Simulation summary

TaNbAu8Ag2 in P4/mmm, 1 + 1 superlattice
functional: TPSS
N(E) within ~0.4 eV of EF: 0.477 states/eV per atom

Nb5V5Cr2 in Pmma, 2 + 2 superlattice
functional: r²SCAN
mean atomic volume: 14.9 Å^3/atom

TaMnO2F4 in P4/mmm, 1 + 1 superlattice
functional: HSE
remark: doubtful: it includes the strain energy of another functional's geometry
E_form: -2.68 eV per atom

CdO in Fm-3m
functional: PBEsol+D3(BJ)
mean atomic volume: 12.6 Å^3/atom
observed: volume 12.95 Å³/atom (diffraction)

ZrSnGe2O8 in Cmmm, 1 + 1 superlattice
functional: rigid-ion Morse (force field)
bulk modulus: 260 GPa

Pt₄NiCu₃ intermetallic in P4/mmm, #123
functional: GGA-PBEsol
c44: 111.3 GPa
highest Γ-point phonon frequency of the simulation cell: 246.2 1/cm
ν_VRH: 0.347
speed of sound (longitudinal, polycrystalline): 4.564 km/s
polycrystalline transverse sound velocity: 2.207 km/s
elastic-constant Debye temperature TD: 312.7 K

WZ indium(III) phosphide
functional: r²SCAN
c44: 28.51 GPa
ν_VRH: 0.284
calculated Vickers hardness (empirical relation): 5.171 GPa
speed of sound (longitudinal, polycrystalline): 4.910 km/s
polycrystalline transverse sound velocity: 2.699 km/s
elastic-constant Debye temperature TD: 303.3 K
observed: InP (F-43m): Poisson's ratio 0.36, microindentation hardness 4.1 GPa, longitudinal speed of sound 4.99 km/s, Debye temperature 420 K; InP (zincblende, F-43m): transverse speed of sound 3.1 km/s (300 K)

SrAsH in R3m
functional: SCAN+rVV10
directional harmonic mean hole mass ⟨1/mh*⟩⁻¹: 0.283 mₑ

Mo₃W₃Si₂ (molybdenum tungsten silicide) in R3̄, #148, m/n superlattice, m = 2, n = 2
functional: GGA-PBEsol
bulk modulus: 281 GPa

HfZrRu2N4 in P2/m
functional: PET-MAD-S 1.6 (machine-learned potential)
E_form: -0.91 eV per atom

LaAgO₂ (lanthanum silver oxide) in P2/c, #13
functional: HSE
E_form: -2.29 eV per atom

LuScSe₄ (lutetium scandium selenide) in P4/nmm, #129, m/n superlattice, m = 2, n = 2
functional: r²SCAN
ρ_calc: 6.993 g/cc
average nearest-neighbour interatomic distance: 2.838 Å
cell parameter a: 3.982 Å
lattice constant c: 16.05 Å
mean interatomic distance between lutetium and its 9 nearest neighbouring atoms: 2.958 Å
mean interatomic distance between scandium and its 9 nearest neighbouring atoms: 2.907 Å